DFT results

According to DFT-PBEsol, AmCl2 (No. 14) (remark: doubtful) has an a of 6.619 angstrom and a lattice parameter c of 6.803 angstrom.

According to DFT-PBEsol, KV2S2O (No. 123) (+0.8% isotropic strain within the (001) plane) has an a of 3.897 angstrom, a lattice parameter c of 6.860 angstrom, a crystallographic density Dx of 3.524 g/cm³, an avg. NN distance rNN of 2.361 angstrom, a shortest center-to-vertex distance in the K coordination polyhedron of 3.332 angstrom and a longest K–X distance (X = first-shell neighbor) of 3.945 angstrom.

At the HSE06+D3 level, SiSSe (P21/c) (-1% uniaxial strain along [001]) shows an a of 6.675 angstrom, a b lattice parameter of 7.927 angstrom, a lattice parameter c of 6.124 angstrom, a crystallographic density Dx of 2.961 g/cm³, an avg. NN distance rNN of 2.174 angstrom and a shortest center-to-vertex distance in the S coordination polyhedron of 2.130 angstrom. As measured, unstrained SiSSe (phase not stated) has a density of 2.63 g/cm³ (orthorhombic, shock-synthesised).

According to DFT (r2SCAN), MoRu2Al6 (No. 69) (-1% isotropic strain within the (001) plane) has an a of 4.439 angstrom, a b lattice parameter of 8.371 angstrom, a lattice parameter c of 13.60 angstrom, a crystallographic density Dx of 6.047 g/cm³, an avg. NN distance rNN of 2.576 angstrom and a shortest center-to-vertex distance in the Mo coordination polyhedron of 2.594 angstrom.

According to DFT (r2SCAN), CrN2 (P63/mmc) has an a of 2.724 angstrom, a lattice parameter c of 7.343 angstrom, a crystallographic density Dx of 5.631 g/cm³ and an avg. NN distance rNN of 1.542 angstrom. As measured, CrN2 (P63/mmc) has a = 2.747, c = 7.367 Å (synchrotron X-ray diffraction at 0.1 MPa).

At the r2SCAN+D3(BJ) level, ordered GaSe0.5S0.5 (No. 160) (+2% isotropic strain within the (0001) plane) shows an a of 3.740 angstrom, a crystallographic density Dx of 4.405 g/cm³, an avg. NN distance rNN of 2.410 angstrom, a shortest center-to-vertex distance in the S coordination polyhedron of 2.378 angstrom and a longest S–X distance (X = first-shell neighbor) of 2.378 angstrom.

According to DFT (r2SCAN), CuSbAs2 (No. 122) has an a of 5.770 angstrom, a lattice parameter c of 11.63 angstrom, a crystallographic density Dx of 5.750 g/cm³, an avg. NN distance rNN of 2.441 angstrom, a shortest center-to-vertex distance in the Sb coordination polyhedron of 2.659 angstrom and a longest Sb–X distance (X = first-shell neighbor) of 2.659 angstrom.

According to DFT (r2SCAN), YSc2S3 (No. 164) has an a of 3.762 angstrom, a lattice parameter c of 9.230 angstrom, a crystallographic density Dx of 4.036 g/cm³ and an avg. NN distance rNN of 2.641 angstrom.

According to hybrid DFT (HSE06), GaB4As3PSb (No. 1) (external pressure of 6 GPa) has an a of 4.938 angstrom, a b lattice parameter of 5.994 angstrom, a lattice parameter c of 6.008 angstrom, a crystallographic density Dx of 5.495 g/cm³, an avg. NN distance rNN of 2.053 angstrom and a shortest center-to-vertex distance in the B coordination polyhedron of 1.951 angstrom.

At the r2SCAN+D3(BJ) level, TlOBr (No. 59) shows an a of 3.787 angstrom, a b lattice parameter of 4.178 angstrom, a lattice parameter c of 8.748 angstrom, a crystallographic density Dx of 7.205 g/cm³ and an avg. NN distance rNN of 2.393 angstrom.

According to DFT-PBEsol, B2 CoFe (No. 221) has an a of 2.799 angstrom, a crystallographic density Dx of 8.692 g/cm³, an avg. NN distance rNN of 2.424 angstrom, a shortest center-to-vertex distance in the Co coordination polyhedron of 2.424 angstrom and a longest Co–X distance (X = first-shell neighbor) of 2.424 angstrom. In experiments on CoFe (Pm-3m), a = 2.855 Å (CsCl type (B2)) and the density is 8.2 g/cm³ (wairauite).

According to DFT (r2SCAN), VPd6In (No. 123) (external pressure of 10 GPa) has an a of 3.864 angstrom, a lattice parameter c of 7.757 angstrom, a crystallographic density Dx of 11.53 g/cm³, an avg. NN distance rNN of 2.690 angstrom, a shortest center-to-vertex distance in the In coordination polyhedron of 2.732 angstrom and a longest In–X distance (X = first-shell neighbor) of 2.799 angstrom.

According to DFT (r2SCAN), Ca2SnTe3 (P-3m1) has an a of 4.515 angstrom, a lattice parameter c of 11.13 angstrom, a crystallographic density Dx of 4.914 g/cm³ and an avg. NN distance rNN of 3.196 angstrom.

At the DFT-PBEsol level, HfFe2Pd9 (No. 123) shows an a of 3.880 angstrom, a lattice parameter c of 11.60 angstrom, a crystallographic density Dx of 11.87 g/cm³, an avg. NN distance rNN of 2.711 angstrom, a shortest center-to-vertex distance in the Fe coordination polyhedron of 2.693 angstrom and a longest Fe–X distance (X = first-shell neighbor) of 2.744 angstrom.

According to rev-vdW-DF2, PNO2F6 (C2/m) (remark: doubtful) has an a of 8.672 angstrom and a lattice parameter c of 4.851 angstrom.

According to DFT (r2SCAN), CV2 (P-3m1) (+1% biaxial strain in the (11-20) plane) has an a of 2.895 angstrom, a lattice parameter c of 4.546 angstrom, a crystallographic density Dx of 5.776 g/cm³, an avg. NN distance rNN of 2.019 angstrom, a shortest center-to-vertex distance in the C coordination polyhedron of 2.019 angstrom and a longest C–X distance (X = first-shell neighbor) of 2.034 angstrom. In the lab, unstrained CV2 (Mo2C type, P-3m1) shows a density of 5.75 g/cm³ (x-ray). In the lab, unstrained CV2 (Mo2C type, pseudohexagonal, P-3m1) shows a = 2.906, c = 4.597 Å.